Computed values

crystal & space group & case & theory & remark & cell volume per atom [A^3/atom] & observed \\
\hline
vanadium niobium carbide (VNb2C2) & R-3m & - & BEEF-vdW & - & 12.1 & - \\
Ba8P4SO & C2/m & - & r2SCAN meta-GGA & - & 35.0 & - \\
Hg2SeTe & Pmn21 & - & Stillinger-Weber (force field) & - & 30.8 & - \\
Mn2Fe2Ni & I4mm & - & MEAM (force field) & - & 11.9 & - \\
Cs2Na2OIBr & I4mm & - & GGA-PBEsol & - & 31.9 & - \\
Al3B4N7 & R3m & at 5 GPa & r2SCAN meta-GGA & - & 7.7 & - \\
CdSr2PSb & Cmc21 & - & r2SCAN meta-GGA & - & 30.5 & - \\
ordered Ge0.5Si2.5C & Amm2 & at 3 GPa & HSE06 hybrid DFT & - & 14.7 & - \\
HgNi & Pm-3m & - & DFT-LDA & - & 14.5 & HgNi (P4/mmm): volume 13.98 Å³/atom (diffraction) \\
ordered BaTi0.5Zr0.5O3 & Amm2 & - & HSE06 hybrid DFT & - & 14.0 & - \\
manganese palladium oxide (MnPd2O6) & P-31m & - & r2SCAN+rVV10 & - & 11.0 & - \\
zirconium arsenide (Zr2As) & I4/mmm & at 8 GPa & DFT-LDA & - & 17.8 & - \\
Nb2Hf2CN2 & Imm2 & - & DFT-LDA & - & 12.5 & - \\
Rh3AsP & I212121 & +0.8% biaxial strain in the (100) plane & BEEF-vdW & - & 15.2 & - \\
Ti4W & I4/m & - & SevenNet-l3i5 (machine-learned potential) & - & 16.6 & - \\
2H-NbSe2 & - & +1.5% biaxial strain in the (0001) plane & GFN1-xTB (tight binding) & - & 18.2 & unstrained NbSe2 (P63/mmc): volume 21.44 Å³/atom (diffraction) \\
SnHf2S2Se4 & P3m1 & - & rev-vdW-DF2 & - & 24.4 & - \\
TaAgTlKSe4 & I222 & - & PET-OMAD-S+D3(BJ) (machine-learned potential) & - & 24.3 & - \\
Au-Zn-Al compound AuZn2Al & I-4m2 & - & HSE06 hybrid DFT & - & 15.7 & - \\
ZnPb3S3Te & R3m & - & BLYP & doubtful: it relaxed to a cell whose proportions differ from the given one's by over 8% & 34.2 & - \\
magnesium carbide (Mg2C3) & C2/m & -1.5% biaxial strain in the (100) plane & DFT-LDA & - & 10.3 & - \\
In6NP5 & P3m1 & - & r2SCAN meta-GGA & - & 24.0 & - \\
In4BP2Sb3 & R3m & - & PET-OMAD-S (machine-learned potential) & - & 27.2 & - \\
rubidium magnesium antimonide (RbMg4Sb3) & P4/mmm & at 2 GPa & GGA-PBEsol & - & 28.3 & - \\